According to rVV10, URu2Si2 (space group I4/mmm) has an average volume per atom of 16.9 A^3/atom. Experimentally, URu2Si2 (I4/mmm) has a volume of 17.16 Å³/atom (diffraction).
At the PBEsol level, KGaSnSe4 (space group I222, no. 23) shows an average volume per atom of 30.5 A^3/atom.
According to LDA, PrNi (space group Cmcm) has an average volume per atom of 20.6 A^3/atom. Measurements on it find a volume of 22.06 Å³/atom (diffraction).
At the MS2 level, antifluorite K2O (space group Fm-3m, no. 225) shows an average volume per atom of 21.6 A^3/atom. When it is measured, the volume is 22.22 Å³/atom (diffraction).
At the rev-vdW-DF2 level, Ti2Ga (space group P63/mmc) shows an average volume per atom of 15.8 A^3/atom. Experiment gives it a volume of 16.15 Å³/atom (diffraction).
At the OFR2 level, AlBr3 (space group P2_1/c, no. 14) shows an average volume per atom of 32.4 A^3/atom. Experimentally, AlBr3 (P21/c) has a volume of 33.86 Å³/atom (diffraction).
At the r2SCAN+D3 level, zinc-blende InSb (space group F-43m, no. 216) shows an average volume per atom of 34.7 A^3/atom. When it is measured, the volume is 33.85 Å³/atom (diffraction).
According to PBEsol, RbSb (space group P2_12_12_1, no. 19) has an average volume per atom of 41.8 A^3/atom. In experiments on RbSb (P212121), the volume is 42.17 Å³/atom (diffraction).
According to rVV10, ZrCl4 (space group P2/c, no. 13) has an average volume per atom of 27.2 A^3/atom. Experiment gives it a volume of 27.82 Å³/atom (diffraction).
According to AM05, PbBiO2Cl (space group Cmcm) has an average volume per atom of 19.6 A^3/atom. In experiments on it, the volume is 19.49 Å³/atom (diffraction).
At the r2SCAN+rVV10 level, alpha-VIr (space group Cmmm) shows an average volume per atom of 13.5 A^3/atom. Experiment gives it a volume of 13.67 Å³/atom (diffraction).
At the PBE+D3 level, wulfenite (PbMoO4) (remark: D3 may have made this false) shows an average volume per atom of 15.1 A^3/atom. Measurements on it find a volume of 14.88 Å³/atom (diffraction).
According to HSE06, skutterudite LaOs4Sb12 has an average volume per atom of 23.7 A^3/atom.
According to LAK, NiAs-type PtSn has an average volume per atom of 21.4 A^3/atom. Experiment gives it a volume of 19.91 Å³/atom (diffraction).
At the rVV10 level, YAg2 (space group I4/mmm) shows an average volume per atom of 22.0 A^3/atom.
At the revPBE level, 2H-ZnS shows an average volume per atom of 20.7 A^3/atom. As measured, it has a volume of 19.81 Å³/atom (diffraction).
At the revPBE+D3 level, RhSn2 (space group I4/mcm, no. 140) shows an average volume per atom of 19.2 A^3/atom. In experiments on it, the volume is 19.37 Å³/atom (diffraction).
At the SCAN level, LaAu2Ge2 (space group I4/mmm) shows an average volume per atom of 20.6 A^3/atom.
According to r2SCAN0, delafossite CuInO2 (space group R-3m) has an average volume per atom of 13.4 A^3/atom. In the lab, it shows a volume of 13.60 Å³/atom (diffraction).
At the PBEsol level, fcc Cs shows an average volume per atom of 109.0 A^3/atom. In the lab, Cs (Im-3m) shows a volume of 110.45 Å³/atom (5 K, diffraction).
At the r2SCAN level, D03 Fe3Ga shows an average volume per atom of 12.1 A^3/atom. Experiment gives Fe3Ga (Pm-3m) a volume of 12.45 Å³/atom (diffraction).
At the PBE+D3 level, xenotime HoPO4 shows an average volume per atom of 11.9 A^3/atom. Measurements on it find a volume of 11.86 Å³/atom (diffraction).
According to BEEF-vdW, portlandite Ca(OH)2 has an average volume per atom of 12.1 A^3/atom. Measurements on Ca(OH)2 (P-3m1) find a volume of 10.96 Å³/atom (298 K, diffraction).
At the r2SCAN0 level, LuCd4O(BO3)3 (space group Cm, no. 8) shows an average volume per atom of 11.6 A^3/atom. Experiment gives it a volume of 11.77 Å³/atom (293 K, diffraction).
According to PBEsol, at 300 K with vibrations, on the crystal relaxed again in that, NaCl-type CaSe has an average volume per atom of 25.6 A^3/atom.
According to r2SCAN-L, Tl2Hg3Se4 (space group C2/c, no. 15) has an average volume per atom of 29.8 A^3/atom. In experiments on Tl2Hg3Se4 (C2/c), the volume is 27.26 Å³/atom (293 K, diffraction).
At the SCAN level, pyrite-type ZnS2 shows an average volume per atom of 17.4 A^3/atom.
At the PBE+D3 level, Gd2O3 (space group Ia-3) shows an average volume per atom of 15.7 A^3/atom. Experiment gives it a volume of 15.70 Å³/atom (diffraction).
At the PBE level, hexagonal close-packed Ru shows an average volume per atom of 13.8 A^3/atom. As measured, Ru (P63/mmc) has a volume of 13.57 Å³/atom (diffraction).
According to PET-OMATPES (a learned potential that was trained on r2SCAN), at its own relaxed structure and not DFT's, OsO4 (space group C2/c) has an average volume per atom of 16.0 A^3/atom. In the lab, OsO4 (C2) shows a volume of 16.43 Å³/atom (diffraction).
According to rev-vdW-DF2, B2 CsI has an average volume per atom of 46.7 A^3/atom. When CsI (Pm-3m) is measured, the volume is 47.62 Å³/atom (diffraction).
According to PBE, bcc Ba has an average volume per atom of 63.2 A^3/atom. In experiments on it, the volume is 62.50 Å³/atom (5 K, diffraction).